GeSi5C6 [P3m1], +3% [11-20] uniaxial strain, lateral dimensions fixed by HSE06@PBE → computed energy band gap 2.32 eV
CuNbO3 [R-3c] by PBEsol → computed energy band gap 0.32 eV; vs experiment: CuNbO3 (phase not stated): band gap 2.0 eV (approximate)
MgZnGe2O6 [R3] by HSE03 → computed energy band gap 4.28 eV
WMoSe4 [P-3m1] by PBE0 → computed energy band gap 1.86 eV; vs experiment: Mo0.5W0.5Se2 (monolayer, P63/mmc): optical gap 1.63 eV (monolayer, 12 K, photoluminescence)
rutile tin dioxide by RPBE → computed energy band gap 0.51 eV; vs experiment: band gap 3.5 eV (rutile)
In2TeSe, atomically thin sheet, biaxial strain ε∥ = +1% by PBE → computed energy band gap 1.06 eV
VPt3Se8 [P2/m] by PBE+D3(BJ) → computed energy band gap 0.00 eV
Bi2InSbSe6 [R3m] by HSE06 → computed energy band gap 0.60 eV
WSSe, atomically thin sheet, biaxial strain ε∥ = +1.5% by HSE06 → computed energy band gap 2.10 eV
lithium niobate [Pm-3m] by HSE06 → computed energy band gap 2.96 eV; vs experiment: LiNbO3 (R3c): band gap 4.0 eV (approximate value)
Al2Cu [P-3m1], biaxially strained by +2.4% in the (0001) plane by PBEsol → computed energy band gap 0.00 eV; vs experiment: unstrained Al2Cu (Al2Cu type, I4/mcm): band gap 0 eV (a metal, no gap)
BiTaS4 [P-6m2] by HSE06 → computed energy band gap 0.00 eV
GeSi2C3 [Cm] by PBEsol → computed energy band gap 0.00 eV
Y6NiI10 [P-1], +0.75% uniaxial strain along [001] by PBEsol → computed energy band gap 0.31 eV
Ge4SSe2Te [Pm], +3.6% [100] uniaxial strain, lateral dimensions fixed by PBE0@PBE (remark: doubtful: the k-points may have missed a band edge, or a crossing of bands) → computed energy band gap 1.92 eV
SnLa2TiO6 [R-3] by HSE06 → computed energy band gap 2.02 eV